GeTi₈ [I4/mmm] | PET-MAD-S 1.6 (machine-learned potential) | volume: 16.7 Å³ per atom
Bi₃CrS₂Se₆ [C2/m] | r2SCAN+rVV10 | volume: 25.0 Å³ per atom
COTe [R3m], at 0.5 gigapascals | optB88-vdW | volume: 25.3 Å³ per atom
GaPd₂ [C2/m] | DFT-PBEsol | volume: 14.4 Å³ per atom [expt.: GaPd2 (Pnma): volume = 14.43 Å³/atom (295 K, diffraction)]
Ca₃LaSe₄ [Cmmm], ε_[010] = -1.5%, uniaxial | DFT-r2SCAN | volume: 26.5 Å³ per atom
Ag₂Br₄KRb₅ [C2/m], ε_[100] = -0.75%, uniaxial | MACE-MPA-0 (machine-learned potential) | volume: 43.4 Å³ per atom
Cr4PtPdNi2 [Cmmm], at 10 GPa | DFT-PBEsol | volume: 11.5 Å³ per atom
zinc-blende Si₀.₅Ge₀.₅, ε_[001] = -2.4%, uniaxial | DFT-HSE06 | volume: 21.1 Å³ per atom